{"formula": "cubic InSnCu4", "sg": "F-43m, No. 216", "xc": "MACE-MPA-0 (machine-learned potential)", "remark": "without LO-TO splitting", "highest phonon wavenumber at q = 0 (without LO–TO splitting) [cm^-1]": 245}
{"formula": "monoclinic Sn2Ge2S3Se", "sg": "Cm, No. 8", "case": "+1% biaxial strain in the (001) plane", "xc": "r2SCAN", "remark": "doubtful: it relaxed to a cell whose proportions differ from the given one's by over 8%; without LO-TO splitting", "highest phonon wavenumber at q = 0 (without LO–TO splitting) [cm^-1]": 255}
{"formula": "tetragonal ZrTaSi", "sg": "I4/mmm, No. 139", "case": "+3% shear strain between [001] and [100]", "xc": "HSE12", "remark": "without LO-TO splitting", "highest phonon wavenumber at q = 0 (without LO–TO splitting) [cm^-1]": 362}
{"formula": "LaY2Cu", "sg": "P4mm", "xc": "HSE06", "remark": "without LO-TO splitting", "highest phonon wavenumber at q = 0 (without LO–TO splitting) [cm^-1]": 133}
{"formula": "Cu3P", "sg": "P63/mmc", "xc": "PBEsol", "remark": "without LO-TO splitting", "highest phonon wavenumber at q = 0 (without LO–TO splitting) [cm^-1]": 348}
{"formula": "monoclinic ZnAsS3", "sg": "C2/m, No. 12", "case": "+1.5% biaxial strain in the (001) plane", "xc": "rVV10", "remark": "without LO-TO splitting", "highest phonon wavenumber at q = 0 (without LO–TO splitting) [cm^-1]": 372}
{"formula": "ScInN2", "sg": "Pmmn", "xc": "PBEsol", "remark": "without LO-TO splitting", "highest phonon wavenumber at q = 0 (without LO–TO splitting) [cm^-1]": 568}
{"formula": "WC-type MoP", "case": "+1% biaxial strain in the (11-20) plane", "xc": "PET-OMat-S (machine-learned potential)", "remark": "without LO-TO splitting", "highest phonon wavenumber at q = 0 (without LO–TO splitting) [cm^-1]": 393, "experimental value": "unstrained MoP (P-6m2): highest zone-centre phonon = 409 cm⁻¹ (single crystal, Raman at room temperature)"}
{"formula": "Ti2RhPtPb2", "sg": "P-6m2", "case": "on the lattice of Ti2RhPtAl2", "xc": "r2SCAN", "remark": "without LO-TO splitting", "highest phonon wavenumber at q = 0 (without LO–TO splitting) [cm^-1]": 317}
{"formula": "hexagonal RbAgTe", "sg": "P-6m2, No. 187", "xc": "PBEsol", "remark": "without LO-TO splitting", "highest phonon wavenumber at q = 0 (without LO–TO splitting) [cm^-1]": 148}
{"formula": "orthorhombic Cu2In", "sg": "Cmcm, No. 63", "case": "at 2 GPa", "xc": "PET-MAD-S 1.6 (machine-learned potential)", "remark": "without LO-TO splitting", "highest phonon wavenumber at q = 0 (without LO–TO splitting) [cm^-1]": 212}
{"formula": "tetragonal Sc4In2C", "sg": "I4/mmm, No. 139", "xc": "PBEsol", "remark": "without LO-TO splitting", "highest phonon wavenumber at q = 0 (without LO–TO splitting) [cm^-1]": 504}
{"formula": "YSc3In2N6", "sg": "P3m1", "case": "+1.5% biaxial strain in the (10-10) plane", "xc": "PBEsol", "remark": "without LO-TO splitting", "highest phonon wavenumber at q = 0 (without LO–TO splitting) [cm^-1]": 601}
{"formula": "trigonal SrMgO2", "sg": "P3_121, No. 152", "xc": "MACE-MPA-0 (machine-learned potential)", "remark": "without LO-TO splitting", "highest phonon wavenumber at q = 0 (without LO–TO splitting) [cm^-1]": 597}
{"formula": "rhombohedral Ta2Ni3Ir", "sg": "R-3m, No. 166", "xc": "r2SCAN", "remark": "without LO-TO splitting", "highest phonon wavenumber at q = 0 (without LO–TO splitting) [cm^-1]": 394}
{"formula": "chalcopyrite ZnSnSb2", "case": "-1% uniaxial strain along [110]", "xc": "SOGGA", "remark": "without LO-TO splitting", "highest phonon wavenumber at q = 0 (without LO–TO splitting) [cm^-1]": 209}
{"formula": "trigonal NiPtPb2", "sg": "P-3m1, No. 164", "xc": "HSE06", "remark": "without LO-TO splitting", "highest phonon wavenumber at q = 0 (without LO–TO splitting) [cm^-1]": 208}
{"formula": "rhombohedral SnSe2", "sg": "R-3m, No. 166", "case": "at 4.5 GPa", "xc": "vdW-DF3-opt1", "remark": "without LO-TO splitting", "highest phonon wavenumber at q = 0 (without LO–TO splitting) [cm^-1]": 244}
{"formula": "Ba2Sb2Se5", "sg": "P21/c", "xc": "PBEsol", "remark": "without LO-TO splitting", "highest phonon wavenumber at q = 0 (without LO–TO splitting) [cm^-1]": 227}
{"formula": "CoAu3", "sg": "R-3m", "xc": "r2SCAN", "remark": "without LO-TO splitting", "highest phonon wavenumber at q = 0 (without LO–TO splitting) [cm^-1]": 226}
{"formula": "cubic MnCo", "sg": "Pm-3m, No. 221", "xc": "r2SCAN", "remark": "without LO-TO splitting", "highest phonon wavenumber at q = 0 (without LO–TO splitting) [cm^-1]": 279}
{"formula": "tetragonal MgCdSi2As4", "sg": "I-4, No. 82", "xc": "r2SCAN", "remark": "without LO-TO splitting", "highest phonon wavenumber at q = 0 (without LO–TO splitting) [cm^-1]": 390}
{"formula": "tetragonal ZnSc2SnN4", "sg": "I-4, No. 82", "case": "on the lattice of ZnAl2SnN4", "xc": "r2SCAN", "remark": "without LO-TO splitting", "highest phonon wavenumber at q = 0 (without LO–TO splitting) [cm^-1]": 766}
{"formula": "alpha-cristobalite SiO2", "sg": "P4_12_12, No. 92", "xc": "PET-OMAD-S (machine-learned potential)", "remark": "without LO-TO splitting", "highest phonon wavenumber at q = 0 (without LO–TO splitting) [cm^-1]": 1166, "experimental value": "highest zone-centre phonon = 1196 cm⁻¹ (powder, infrared spectroscopy)"}
{"formula": "RbIn4I5", "sg": "I4/m", "case": "+2.25% biaxial strain in the (001) plane", "xc": "HSE06", "remark": "without LO-TO splitting", "highest phonon wavenumber at q = 0 (without LO–TO splitting) [cm^-1]": 100}
{"formula": "NaAlSe2", "sg": "C2/c", "case": "-0.8% biaxial strain in the (001) plane", "xc": "PET-OMat-S+D3(BJ) (machine-learned potential)", "remark": "doubtful: it relaxed to a cell whose proportions differ from the given one's by over 8%; without LO-TO splitting", "highest phonon wavenumber at q = 0 (without LO–TO splitting) [cm^-1]": 409}
{"formula": "tetragonal CaCu2SiTe4", "sg": "I-42m, No. 121", "xc": "PBEsol", "remark": "without LO-TO splitting", "highest phonon wavenumber at q = 0 (without LO–TO splitting) [cm^-1]": 354}
{"formula": "rhombohedral K2RbScI6", "sg": "R3, No. 146", "xc": "r2SCAN", "remark": "without LO-TO splitting", "highest phonon wavenumber at q = 0 (without LO–TO splitting) [cm^-1]": 196}
{"formula": "monoclinic Ca2Si3O8", "sg": "C2/m, No. 12", "case": "on the lattice of Ca2Ge3O8", "xc": "r2SCAN", "remark": "without LO-TO splitting", "highest phonon wavenumber at q = 0 (without LO–TO splitting) [cm^-1]": 753}
{"formula": "hexagonal CuTiSn", "sg": "P6_3mc, No. 186", "xc": "HSE06", "remark": "without LO-TO splitting", "highest phonon wavenumber at q = 0 (without LO–TO splitting) [cm^-1]": 236}
{"formula": "rhombohedral LaAuSTe", "sg": "R-3m, No. 166", "xc": "rVV10", "remark": "without LO-TO splitting", "highest phonon wavenumber at q = 0 (without LO–TO splitting) [cm^-1]": 240}
{"formula": "double perovskite MgLa2GeO6", "case": "at 5 GPa", "xc": "r2SCAN", "remark": "without LO-TO splitting", "highest phonon wavenumber at q = 0 (without LO–TO splitting) [cm^-1]": 757}